When C15 Zn2Hf (ε_biax = +0.8% in the (001) plane) is calculated with DFT-PBEsol, the room-temperature resistivity is 71.1 μΩ cm. We ran DFT-PBEsol on Zr2CN in P4/mmm and found that its room-temperature resistivity is 13.3 μΩ cm. We ran DFT-PBEsol on GaAgPtRu in F-43m, no. 216 and found that its room-temperature resistivity is 21.9 μΩ cm. We ran DFT-PBEsol on rock-salt hafnium(III) nitride in Fm-3m, no. 225 (+3% uniaxial deformation along [001]) and found that its room-temperature resistivity is 12.8 μΩ cm. Experimentally, unstrained HfN (Fm-3m) has a resistivity of 32 μΩ cm (300 K). When rock-salt lanthanum monotelluride in Fm-3m, no. 225 (ε_biax = -3% in the (111) plane) is calculated with DFT-r2SCAN, the room-temperature resistivity is 25.1 μΩ cm. As measured, unstrained LaTe (NaCl type, Fm-3m) has a resistivity of 50 μΩ cm. When face-centered cubic elemental lithium is calculated with DFT-r2SCAN, the room-temperature resistivity is 8.9 μΩ cm. Measurements on Li (bcc, Im-3m) find a resistivity of 8.5 μΩ cm (273 K, limit for highest purity, annealed). When beryllium in P6_3/mmc, no. 194 (ε_biax = -1.5% in the (10-10) plane) is calculated with DFT-PBEsol, the room-temperature resistivity is 3.3 μΩ cm. As measured, unstrained Be (P63/mmc) has a resistivity of 3.56 μΩ cm (polycrystal, 293 K, handbook value). We ran DFT-PBEsol on MoTa2N3 in P-6m2, no. 187 (remark: doubtful) and found that its room-temperature resistivity is 75.0 μΩ cm.